At the revPBE level, stishovite (SiO2) (P42/mnm) shows a calculated Eg (direct) of 4.840 eV. Experimentally, it has an optical gap of 8.75 eV (single crystal, 290 K, optical absorption threshold). At the PBE level, SiWO5 (I4mm) (remark: doubtful) shows a conduction-band effective mass of 1.10 mₑ. According to PBE, monoclinic Ti₃HfO₈ (#8) (at a pressure of 20 GPa) (remark: doubtful) has a hole conductivity effective mass (directional harmonic mean) of 2.225 mₑ. According to vdW-DF-cx, WReO6 (P4/mmm) has an average volume per atom of 13.5 Å^3/atom. At the PBE level, hexagonal SrKCO₃F (#187) (under biaxial strain of -2% in the (0001) plane) (remark: doubtful) shows a hole conductivity effective mass (directional harmonic mean) of 1.806 mₑ. According to PBEsol, orthorhombic AlSc₂N₃ (#71) has a hole conductivity effective mass (directional harmonic mean) of 0.396 mₑ, a VRH shear modulus G of 159.7 GPa, a Hill-averaged Young's modulus of 386.4 GPa, a Hill-averaged Poisson ratio of 0.210 and a longitudinal wave speed cL in a polycrystal of 10.08 km/s. According to PET-OMAD-S (machine-learned potential), hexagonal NbSiC₂ (#186) (P3m1 ordering, 50% unlike pairs) has an energy measured from that of the P3m1 ordering with an unlike-pair fraction of 25% of 74.93 meV per atom. At the r²SCAN level, trigonal Al₂InAs₃ (#156) (keeping the InAl₂Sb₃ lattice) shows a VRH shear modulus G of 26.76 GPa, a Hill-averaged Young's modulus of 52.74 GPa, a C11 of 53.25 GPa, a C12 of 0.43 GPa, a C13 of -2.83 GPa and a C33 of 57.69 GPa.